DFT results

With DFT-r2SCAN, we obtain for gallium incorporated on the tin sublattice (GaSn) in cubic CsRbSnI6 (space group F-43m) (1 in 4) a theoretical occupied-unoccupied gap of 0.000 eV.

With DFT-PBEsol, we obtain for the (10-10) surface of rhombohedral Rb2AuCl (space group R-3m) (8.1 Å film) a valence band maximum below the vacuum level of 3.11 eV.

With r²SCAN+rVV10, we obtain for iodine incorporated on the chlorine sublattice (ICl) in a sheet of TlOCl (1 in 8) (remark: doubtful) a valence band maximum below the vacuum level of 7.45 eV.

Calculations on neutral arsenic on the osmium site (AsOs) in skutterudite LaOs4As12 (34-atom cell) with DFT-PBEsol yield an average DOS within approximately ±0.4 eV of the Fermi level of 0.203 states/eV per atom.

With rSCAN, we obtain for delafossite AgGaO2 (space group R-3m) a theoretical largest gap near EF of 1.088 eV and a theoretical occupied-unoccupied gap of 1.088 eV. Experiment gives it a band gap of 2.5 eV (3-layer polytype, powder, diffuse reflectance).

With DFT-HSE06, we obtain for a neutral vacancy on the manganese sublattice (VMn) (4-fold site) in cubic LaMn7O12 (space group Im-3) (40-atom cell, from the pure elements) (remark: doubtful: it includes the strain energy of another functional's geometry) a formation energy E_f of 5.07 eV.

Calculations on a neutral vacancy on the hafnium sublattice (VHf) (site 1 of 4) in a sheet of Hf4TiSSe9 (30-atom cell) with DFT-r2SCAN (remark: doubtful: the cell, or its vacuum, may be too small for this result) yield a mean radial displacement of the defect's first coordination shell (positive outward) of 0.102 Å and a maximum host-atom displacement Δr_max of 0.715 Å.

Calculations on orthorhombic Ga4Se4TeS (space group Pmm2) with PBEsol+D3(BJ) yield a theoretical VBM–CBM gap of 1.60 eV.

Calculations on vanadium incorporated on the tungsten sublattice (5-fold site) in triclinic Ag2W2O7 (space group P-1) (1 in 8) with r²SCAN+SOC (remark: doubtful: it includes the strain energy of another functional's geometry) yield a substitutional energy of 0.67 eV.

With HISS, we obtain for the (1 0 0) surface of tetragonal BaCuCrAs2 (space group I-4m2) (6.1 Å film) an average DOS within approximately ±0.2 eV of the Fermi level of 0.202 states/eV per atom and a maximum site-projected spin moment of 3.523 μ_B.

Calculations on the (001) surface of V8AlGe2 (space group C2/m) (16.8 Å film) with DFT-HSE06 yield an average DOS within approximately ±0.2 eV of the Fermi level of 0.495 states/eV per atom.

With DFT-r2SCAN, we obtain for the (110) surface of ZrCuGa (space group F-43m) (6.3 Å film) an average DOS within approximately ±0.2 eV of the Fermi level of 0.760 states/eV per atom.

Calculations on P substituting for Sn (site 1 of 4) in SiSn (space group P3m1) (1 in 16) with DFT-r2SCAN (remark: doubtful: the moment doesn't fit the electron count, so bands are partly filled on this k-mesh) yield a total magnetic moment per cell of 0.778 μ_B and a maximum site-projected spin moment of 0.071 μ_B.

Calculations on orthorhombic La2AgCu (space group Pmn21) with r²SCAN+D3(BJ)-ATM+SOC yield an average DOS within approximately ±0.4 eV of the Fermi level of 0.861 states/eV per atom.

With rev-vdW-DF2, we obtain for Pb substituting for Pt in 1T-PtSe2 (space group P-3m1) (1 in 9) (remark: doubtful: it relaxed to a cell whose proportions differ from the given one's by over 8%) a substitutional energy of 1.24 eV.

With DFT-r2SCAN, we obtain for a (10-11) film of Pt2PdIn4 (about 7 Å thick (on the ordered crystal's own axes), with Al for the outermost In) a workfunction of 4.45 eV.